DFT results

germanium dioxide (space group Fm-3m) by PW91 (remark: doubtful) => near-Fermi-level density of states (DOS, window half-width ≈ 0.2 eV) 0.018 states/eV per atom
Cd4Zn2S5Te (space group P3m1) by vdW-DF-cx+U => computed smallest direct gap 0.323 eV
TiTaW2 intermetallic (space group P4/mmm) by DFT-PBEsol => direction-averaged ρλ 4.704 10⁻¹⁶ Ω m², bulk resistivity × MFP, basal plane 4.789 10⁻¹⁶ Ω m², bulk resistivity × MFP, c direction 4.543 10⁻¹⁶ Ω m², Poisson's ratio (Voigt–Reuss–Hill average) 0.369, vL (polycrystal) 4.587 km/s, aggregate shear-wave velocity VS 2.089 km/s
SnBiF (tin bismuth fluoride) (space group P-6m2) by rVV10 => near-Fermi-level density of states (DOS, window half-width ≈ 0.2 eV) 0.500 states/eV per atom, mean Fermi speed 7.035 10⁵ m/s
HfPbGeSiO8 (space group P-1) by DFT (LDA) => directional harmonic mean hole mass ⟨1/mh*⟩⁻¹ 1.624 m_e
Th2GaH4 (space group I4/mcm) by MACE-MPA-0 (machine-learned potential) => G_VRH 56.18 GPa, E_VRH 141.8 GPa, elastic stiffness c11 167.0 GPa, elastic stiffness c12 59.89 GPa, elastic stiffness c13 59.69 GPa, elastic stiffness c33 202.4 GPa
Cu2S (space group I41/amd), +2.25% biaxial strain in the (001) plane by DFT-PBEsol => atomic volume 15.1 Å3/atom [observed: unstrained Cu2S (P43212): volume 15.02 Å³/atom (diffraction)]
W2MoO9 (tungsten molybdenum oxide) (space group Cmmm), -1.5% [010] uniaxial strain by HSE06@PBE => computed smallest direct gap 2.614 eV
SnGe5Se6 (space group Pm) by PET-OMat-S (machine-learned potential) => atomic volume 24.8 Å3/atom
PdAgAuIn intermetallic (space group P3m1), lattice parameters set to PdAgCuIn values by optB86b-vdW => near-Fermi-level density of states (DOS, window half-width ≈ 0.2 eV) 0.322 states/eV per atom, mean Fermi speed 8.920 10⁵ m/s
WSSe (space group P-3m1), -2.4% (0001) biaxial strain by GW (G0W0@PBE) (remark: doubtful) => computed electronic band gap 1.27 eV [observed: WSSe (P3m1): optical gap 1.89 eV (film, 1 layer, 4 K, reflectance contrast and photoluminescence)]
Sr2TiSnO6 (strontium titanium tin oxide) (space group I4/m) by DFT-PBEsol => lattice parameter a 5.585 Å, unit-cell parameter c 8.030 Å, mass per unit volume 5.806 g/cm^3, average distance from each atom to its closest neighbor 2.092 Å
In (space group I4/mmm), +2.4% biaxial strain in the (001) plane by PBE+D3(BJ) => near-Fermi-level density of states (DOS, window half-width ≈ 0.2 eV) 0.462 states/eV per atom, mean Fermi speed 14.60 10⁵ m/s, average in-plane stress (tensile positive) 1.055 GPa
rock-salt RbI (space group Fm-3m), at 1 GPa by DFT-r2SCAN => lattice parameter a 7.222 Å, mass per unit volume 3.745 g/cm^3, average distance from each atom to its closest neighbor 3.611 Å, shortest bond length from Rb to its first coordination sphere 3.611 Å, maximum distance from Rb to its first-shell neighbors 3.611 Å, relative change in volume ΔV/V0 -7.212 % [observed: RbI (Fm-3m) at ambient pressure: density 3.59 g/cm³; RbI (rock salt, Fm-3m) at ambient pressure: a = 7.33 Å (298 K)]
PbSiGe2 (space group P3m1), [11-20]–[1-100] shear strain: +2.4% by DFT-PBE => DOS at the Fermi level 0.156 states/eV per atom, mean Fermi speed 3.614 10⁵ m/s, energy relative to the unstrained structure 1.325 meV/atom, tangential stress 0.656 GPa
GeSi5 (space group P3m1), -2% [0001] uniaxial strain by DFT-PBE => CBM effective mass 0.29 m_e
TlSe-type KInS2 (space group I4/mcm) by DFT-r2SCAN => mass per unit volume 3.532 g/cm^3, average distance from each atom to its closest neighbor 2.714 Å, lattice parameter a 7.813 Å, unit-cell parameter c 6.718 Å, mean K-site bond distance (CN = 10) 3.359 Å [observed: a = 7.769, c = 6.672 Å (TlSe type, normal conditions)]
W2SeS6O3 (space group Cmmm) by DFT-PBEsol => atomic volume 21.2 Å3/atom
Hf4CN3 (space group C2/m), C2/m ordered phase, 46% dissimilar pairs by AM05 (remark: doubtful: it includes the strain energy of another functional's geometry) => E_f -1.67 eV per atom
Ga2AlPAs2 (space group Imm2) by DFT-r2SCAN => computed electronic band gap 1.61 eV
ordered HgS0.6Se0.4 (space group R3m) by Stillinger-Weber (force field) => G_VRH 21.84 GPa, E_VRH 58.55 GPa, elastic stiffness c11 92.27 GPa, elastic stiffness c12 48.19 GPa, elastic stiffness c13 43.40 GPa, elastic stiffness c33 96.14 GPa
InScO3 (indium scandium oxide) (space group C2/m) by DFT-PBEsol => shortest bond length from O to its first coordination sphere 1.988 Å, maximum distance from O to its first-shell neighbors 2.431 Å
Zr4TaC5 (zirconium tantalum carbide) (space group I4/mmm), -0.8% [100] uniaxial strain by SevenNet-0 (machine-learned potential) => atomic volume 12.7 Å3/atom
TaNb3P4 (space group C2/m) by PET-OMat-S (machine-learned potential) (remark: without LO-TO splitting) => highest Γ-point phonon frequency 408 cm⁻¹
molybdenum trioxide-II, ε = +1.6% along [010], all other strain components zero by optB88-vdW => computed electronic band gap 1.77 eV [observed: unstrained MoO3 (orthorhombic alpha-MoO3, Pnma): band gap 3.2 eV]
Ti3SiO8 (space group Pm) by DFT-r2SCAN => mass per unit volume 2.736 g/cm^3, average distance from each atom to its closest neighbor 1.769 Å, lattice parameter a 5.693 Å, cell length b 3.664 Å, unit-cell parameter c 8.725 Å, β (conventional cell) 91.85 degrees
RuNi3Si2 (ruthenium nickel silicide) (space group P-3m1) by DFT-PBE => atomic volume 11.6 Å3/atom
Na6NiO4 (sodium nickel oxide) (space group Cmc21) by PBE+U => atomic volume 13.6 Å3/atom
ordered InGa0.5Al0.5O3 (space group P-6m2) by PBE+D3(BJ) => directional harmonic mean hole mass ⟨1/mh*⟩⁻¹ 1.794 m_e, G_VRH 76.42 GPa, E_VRH 199.8 GPa, elastic stiffness c11 261.4 GPa, elastic stiffness c12 136.2 GPa
Lu2S3 (space group R-3c), +2% uniaxial strain along [11-20], other dimensions held by DFT-PBEsol (remark: doubtful) => CBM effective mass 0.88 m_e
ordered AlSe0.5S0.5 (space group R3m) by r²SCAN+D3(BJ) (remark: doubtful) => unit-cell parameter c 24.18 Å
Ti4AgCu3 intermetallic (space group Amm2) by RPBE => near-Fermi-level density of states (DOS, window half-width ≈ 0.2 eV) 0.607 states/eV per atom